{"compound": "RbAs₄O₆I", "space_group": "P6/mmm, #191", "method": "r2SCAN", "clamped-ion permittivity ε_∞ computed with the r2SCAN functional": 4.08}
{"compound": "zinc blende aluminium phosphide", "method": "r2SCAN", "clamped-ion permittivity ε_∞ computed with the r2SCAN functional": 7.33, "experiment": "electronic permittivity 7.54"}
{"compound": "NaAlS2", "space_group": "Pna21", "method": "r2SCAN", "clamped-ion permittivity ε_∞ computed with the r2SCAN functional": 3.70}
{"compound": "Ca₂CuZn₂As₃", "space_group": "P6₃/mmc, #194", "method": "r2SCAN", "clamped-ion permittivity ε_∞ computed with the r2SCAN functional": 11.54}
{"compound": "Cu₂WO₄", "space_group": "Fmm2, #42", "method": "r2SCAN", "clamped-ion permittivity ε_∞ computed with the r2SCAN functional": 8.32}
{"compound": "merwinite (tricalcium magnesium disilicate)", "method": "r2SCAN", "clamped-ion permittivity ε_∞ computed with the r2SCAN functional": 3.04}
{"compound": "CsTlAg₂Te₂", "space_group": "P-3m1, #164", "method": "r2SCAN", "clamped-ion permittivity ε_∞ computed with the r2SCAN functional": 8.79}
{"compound": "K2Cd(N3)4", "space_group": "C2/m", "method": "r2SCAN", "clamped-ion permittivity ε_∞ computed with the r2SCAN functional": 2.65}
{"compound": "Rb₃As₇", "space_group": "P2₁, #4", "method": "r2SCAN", "clamped-ion permittivity ε_∞ computed with the r2SCAN functional": 5.32}
{"compound": "gallium trifluoride", "space_group": "R-3, #148", "method": "r2SCAN", "clamped-ion permittivity ε_∞ computed with the r2SCAN functional": 2.07}
{"compound": "lithium tungsten oxide", "space_group": "Fd-3m, #227", "method": "r2SCAN", "clamped-ion permittivity ε_∞ computed with the r2SCAN functional": 3.19}
{"compound": "chalcopyrite magnesium silicon arsenide", "space_group": "I-42d, #122", "method": "r2SCAN", "clamped-ion permittivity ε_∞ computed with the r2SCAN functional": 8.63}
{"compound": "Tl₃Zr₂Br₉", "space_group": "P6₃/m, #176", "method": "r2SCAN", "clamped-ion permittivity ε_∞ computed with the r2SCAN functional": 4.75}
{"compound": "Mg₃Sc₂Si₃O₁₂", "space_group": "P2₁/c, #14", "method": "r2SCAN", "clamped-ion permittivity ε_∞ computed with the r2SCAN functional": 3.02}
{"compound": "NaSr2ReO6", "space_group": "P21/c", "method": "r2SCAN", "clamped-ion permittivity ε_∞ computed with the r2SCAN functional": 3.92}
{"compound": "Pb₃Zn₃WO₆(PO₄)₂", "space_group": "P321, #150", "method": "r2SCAN", "clamped-ion permittivity ε_∞ computed with the r2SCAN functional": 3.97}
{"compound": "Pb₂MgTeO₆", "space_group": "C2/m, #12", "method": "r2SCAN", "clamped-ion permittivity ε_∞ computed with the r2SCAN functional": 5.06}
{"compound": "SbSeI", "space_group": "Pnma", "method": "r2SCAN", "clamped-ion permittivity ε_∞ computed with the r2SCAN functional": 9.79}
{"compound": "CsZnAs", "space_group": "P6₃/mmc, #194", "method": "r2SCAN", "clamped-ion permittivity ε_∞ computed with the r2SCAN functional": 8.40}
{"compound": "quartz-type boron phosphate", "method": "r2SCAN", "clamped-ion permittivity ε_∞ computed with the r2SCAN functional": 2.66, "experiment": "BPO4 (tetragonal I-4): electronic permittivity 2.7 (single crystal, in the basal plane, 300 K, FTIR reflectivity)"}
{"compound": "Ca₂ZnN₂", "space_group": "I4/mmm, #139", "method": "r2SCAN", "clamped-ion permittivity ε_∞ computed with the r2SCAN functional": 5.73}
{"compound": "calcium azide", "space_group": "P-1, #2", "method": "r2SCAN", "clamped-ion permittivity ε_∞ computed with the r2SCAN functional": 2.51}
{"compound": "Zn4Te3S", "space_group": "I-42m", "method": "r2SCAN", "clamped-ion permittivity ε_∞ computed with the r2SCAN functional": 7.35}
{"compound": "vacancy-ordered double perovskite cesium hexabromopalladate", "method": "r2SCAN", "clamped-ion permittivity ε_∞ computed with the r2SCAN functional": 4.09}